Simulation summary

Calculations on ordered ZnS₀.₅Se₀.₅ (R3m, No. 160) with Stillinger-Weber (force field) yield a volume of 21 Å³ per atom.
Calculations on α-LiAlO₂ (R-3m, No. 166) (+1.2% isotropic strain within the (0001) plane) with DFT-PBE yield a volume of 8 Å³ per atom. As measured, unstrained LiAlO2 (P41212) has a volume of 10.52 Å³/atom (diffraction).
Calculations on the aluminum selenide AlSe (C2/m, No. 12) with r²SCAN+D3(BJ) (remark: doubtful) yield a volume of 26 Å³ per atom.
With LAK, we obtain for Ba₂Hf₂Se₃Te₃ (P-6m2, No. 187) (under an applied pressure of 2 GPa) a volume of 32 Å³ per atom.
Calculations on Cs2Pt3S2Se2 (Fmm2) (+1.5% uniaxial strain along [100]) with SevenNet-l3i5 (machine-learned potential) yield a volume of 30 Å³ per atom.
Calculations on Pd₂AuAg intermetallic (C2/m, No. 12) (under an applied pressure of 5 GPa) with EAM (force field) yield a volume of 15 Å³ per atom.
Calculations on the potassium silver iron fluoride K₂AgFeF₆ (I4/mmm, No. 139) with PBE+U yield a volume of 17 Å³ per atom.
With PET-OMAD-S (machine-learned potential), we obtain for SrAl2PbO6 (P4/mmm) a volume of 11 Å³ per atom.
With PBE+U, we obtain for the lithium tin vanadium oxide Li₂SnV₃O₈ (Cc, No. 9) a volume of 11 Å³ per atom.
Calculations on Nb₃W₂Mo intermetallic (P3m1, No. 156) with optB88-vdW yield a volume of 17 Å³ per atom.
With DFT-PBE, we obtain for Ni4GeSi3 (P21) (-4.5% biaxial strain in the (001) plane) a volume of 12 Å³ per atom.
With DFT-PBEsol, we obtain for the manganese vanadium silicide MnVSi₂ (P2₁, No. 4) (uniaxial strain ∥ [010]: -2.4%) a volume of 12 Å³ per atom.
With PET-OMat-S (machine-learned potential), we obtain for Sn₃PO₄F₃ (R3, No. 146) (-0.5% isotropic strain within the (0001) plane) a volume of 19 Å³ per atom. Experiment gives unstrained Sn3PO4F3 (R3) a volume of 17.34 Å³/atom (diffraction).
With MACE-MPA-0+D3(BJ) (machine-learned potential), we obtain for In3GaSe4 (P3m1) (-1% uniaxial strain along [1-100]) a volume of 29 Å³ per atom.
With DFT (LDA), we obtain for RuCo₂PtAl₄ intermetallic (Cmmm, No. 65) (-0.5% isotropic strain within the (001) plane) a volume of 12 Å³ per atom.
Calculations on TaNbMo2Ir4Si4 (Pm) (-2.4% biaxial strain in the (001) plane) with PET-OMat-S (machine-learned potential) yield a volume of 14 Å³ per atom.
With optB88-vdW, we obtain for hexagonal La₂O₃ (P-3m1, No. 164) a volume of 17 Å³ per atom. When La2O3 (Ia-3) is measured, the volume is 18.62 Å³/atom (diffraction).
With SCAN, we obtain for cubic PbTiO3 (Pm-3m) a volume of 12 Å³ per atom. Experiment gives PbTiO3 (P4mm) a volume of 12.62 Å³/atom (298 K, diffraction).
With DFT-PBEsol, we obtain for W₃Ta₃PtAg intermetallic (Pmmm, No. 47) a volume of 16 Å³ per atom.
With DFT-PBEsol, we obtain for the strontium aluminum bismuth oxide Sr₂AlBiO₆ (P4/mmm, No. 123) a volume of 13 Å³ per atom.
With PET-OMAD-S (machine-learned potential), we obtain for GaAl₅N₅P (P3m1, No. 156) a volume of 12 Å³ per atom.
Calculations on delta-Ni₂Al₃ with EAM (force field) yield a volume of 16 Å³ per atom.
With MACE-MPA-0 (machine-learned potential), we obtain for the scandium aluminum oxide ScAlO₃ (C2/m, No. 12) a volume of 12 Å³ per atom. Experimentally, ScAlO3 (Pnma) has a volume of 9.30 Å³/atom (diffraction).
With DFT-PBE, we obtain for the yttrium indium nitride Y₂InN₃ (P-3m1, No. 164) a volume of 14 Å³ per atom.